Computed values

Task: estimate the PBE0 result for TiGeC2 [P63mc] (+1.6% biaxial strain in the (0001) plane, other dimensions held).
Answer: computed energy gap 2.79 eV

Q: What does GLLB-SC give for Ti3SrBa2O9 [P4/mmm, No. 123] (uniaxial ε_[100] = -4.5%, ε_⊥ = 0)?
A: The computed energy gap is 3.82 eV.

Task: estimate the HSE06+D3(BJ) result for BiRb6As [P4/mmm, No. 123] (6 GPa).
Answer: computed energy gap 1.62 eV

Q: What does LDA give for Ga4Na [I4/mmm, No. 139] ((001) plane strained biaxially by -3.6%, remaining dimensions unchanged)?
A: The computed energy gap is 0.00 eV.

Task: estimate the HSE06 result for an isolated sheet of SnHfS2Se2 (uniaxially strained in-plane by -1.5%, normal to a shortest lattice vector).
Answer: computed energy gap 0.26 eV

Task: estimate the HSE06 result for Ta2S5 [I4/mmm, No. 139] (3 GPa).
Answer: computed energy gap 0.00 eV

Task: estimate the WC result for Al2Ga [I4/mmm, No. 139].
Answer: computed energy gap 0.00 eV

Q: What does LDA give for HfWSe2Te2 [P-6m2, No. 187] (using the WMoSe2Te2 cell parameters)?
A: The computed energy gap is 0.00 eV.

Q: What does PBEsol give for Ni3Pd2PtCo2 [Pmm2, No. 25] (shear strain of +4.5% between the [001] and [100] directions)?
A: The computed energy gap is 0.00 eV.

Q: What does HSEsol give for OsPAs [Pmn21, No. 31] (6 GPa)?
A: The computed energy gap is 1.39 eV.

Q: What does PBEsol give for Ti2Hf3N5 [R-3m, No. 166] (ε_biax = -2.25% in the (0001) plane)?
A: The computed energy gap is 0.00 eV.

Q: What does GW (G0W0 from PBE) give for GeSiC2 [P3m1, No. 156]?
A: The computed energy gap is 3.05 eV.

Task: estimate the PBE result for Sn2AuPt [P-3m1, No. 164].
Answer: computed energy gap 0.00 eV

Q: What does HSE06@PBE give for WSSe [R3m, No. 160]?
A: The computed energy gap is 1.26 eV.
Experimentally, WSSe (R3m) has an optical gap of 1.84 eV (film, 1 layer, photoluminescence band centre).

Task: estimate the HSE06@PBE result for Cd3Se2Te [Cmc21, No. 36].
Answer: computed energy gap 1.03 eV

Task: estimate the WC result for Sn5Se6Te4 [P3m1, No. 156].
Answer: computed energy gap 0.00 eV

Q: What does B3PW91 give for TiSiO4 [Cmmm]?
A: The computed energy gap is 2.86 eV.

Q: What does PW91 give for NaCl-type BaSe?
A: The computed energy gap is 1.92 eV.
Measurements on BaSe (Fm-3m) find a band gap of 3.42 eV (NaCl structure, 2 K, indirect, X-Gamma).

Task: estimate the HSE06@PBE result for diamond cubic Si.
Answer: computed energy gap 1.17 eV
Experimentally, it has a band gap of 1.12 eV (adamantine, 300 K).

Task: estimate the HSEsol result for Ba3PbO [Pm-3m] (on the lattice of Sr3PbO).
Answer: computed energy gap 0.00 eV

Task: estimate the PBE0@PBE result for BiTeI [P21/c].
Answer: computed energy gap 2.18 eV
Experimentally, BiTeI (P3m1) has a band gap of 0.38 eV.

Q: What does GW (G0W0 from PBE) give for rock-salt PbS (uniaxial ε_[001] = +2.4%, ε_⊥ = 0)?
A: The computed energy gap is 0.69 eV.
Experiment gives unstrained PbS (Fm-3m) a band gap of 0.41 eV (bulk).

Task: estimate the HSE06@PBE result for GeO2 [C2/c, No. 15] (ε_biax = +0.5% in the (001) plane).
Answer: computed energy gap 5.47 eV
In experiments on unstrained GeO2 (rutile, P42/mnm), the band gap is 4.6 eV (single crystal, spectroscopic ellipsometry).

Q: What does PBEsol give for Hf3Zr3Ti2O16 [C2]?
A: The computed energy gap is 3.29 eV.